Computed values

We ran MEAM (force field) on D024 TiPd3 and found that its mean atomic volume is 14.9 Å^3/atom. When TiPd3 (Pm-3m) is measured, the volume is 13.94 Å³/atom (diffraction). When GdPd2P2 [I4/mmm] is calculated with DFT (PBE), the a-axis lattice constant is 4.124 Å, the unit cell dimension c is 9.929 Å, the ρ is 8.497 g/cm³, the mean NN distance is 2.502 Å and the minimum nearest-neighbour distance is 2.218 Å. Measurements on it find a = 4.08, c = 9.86 Å (ThCr2Si2-type tetragonal, 300 K, powder XRD). When cubic Fe4AlGaO8 [F-43m] is calculated with DFT (PBEsol), the total magnetic moment per atom is 1.29 μ_B/atom. When Ga2AlAs3 [P3m1] is calculated with HSE06@PBE, the calculated smallest valence-to-conduction band gap at the same k-point is 1.180 eV. We ran SCAN on an atomically thin sheet of hexagonal ordered GaTe0.5Se0.5 [P63mc] (1-layer slab) (remark: doubtful) and found that its E_vac − E_VBM is 5.69 eV. When neutral Ge_Si (6-fold site) in rhombohedral GeSi2N4 [R3m] (28-site supercell) is calculated with RPBE, the calculated widest band gap in the vicinity of the Fermi level is 2.563 eV and the calculated energy separation between the highest filled and lowest empty states is 2.563 eV. We ran PET-OMat-S (machine-learned potential) on neutral V_Zn in orthorhombic Cd2Zn2SeTe3 [Pmm2] (vs. pure elements, 32 atoms/cell) and found that its formation enthalpy is 2.19 eV. We ran DFT (PBEsol) on TiTaCo3Al3 [P-4m2] and found that its electronic density of states near the Fermi level (within about 0.4 eV) is 1.036 states/eV per atom, its near-E_F spin polarization is -0.64 % and its maximum site-projected spin moment is 0.125 μ_B. We ran DFT (PBEsol) on monoclinic InGa2Al3P6 [Cm] and found that its a-axis lattice constant is 20.30 Å, its b-axis lattice constant is 3.909 Å, its unit cell dimension c is 6.765 Å, its ρ is 3.416 g/cm³, its mean NN distance is 2.371 Å and its lattice angle β of the conventional cell is 109.3 °. When monoclinic Cd5HgSe3Te3(010) surface [Cm] (d_slab = 6.7 Å) is calculated with DFT (PBEsol), the surface energy per unit area is 0.31 J m-2. When hexagonal TiMoN2(11-20) surface [P-6m2] (d_slab = 4.3 Å) is calculated with DFT (PBEsol), the mean NN distance is 2.026 Å, the separation of the film's two opposite outermost atomic planes is 2.678 Å and the minimum nearest-neighbour distance is 1.983 Å. When LaAuAl3 [I4mm] is calculated with DFT (PBE), the mean atomic volume is 21.1 Å^3/atom. When the (100) surface of CdBiS2Br [C2/m] (6.6 Å film) is calculated with DFT (PBEsol), the calculated bandgap is 0.81 eV. We ran DFT (PBE) on cubic NbCoPb [F-43m] and found that its lowest q = 0 optical phonon frequency ν_opt (minus sign if imaginary) is 175.3 cm⁻¹. We ran rev-vdW-DF2 on an atomically thin sheet of monoclinic ordered Ti0.5Zr0.5Te2 [P2/m] (thickness of 2 layers) and found that its vacuum work function is 5.11 eV. When an atomically thin sheet of Ta3Se4S2 is calculated with PW91, the electronic density of states near the Fermi level (within about 0.4 eV) is 0.456 states/eV per atom.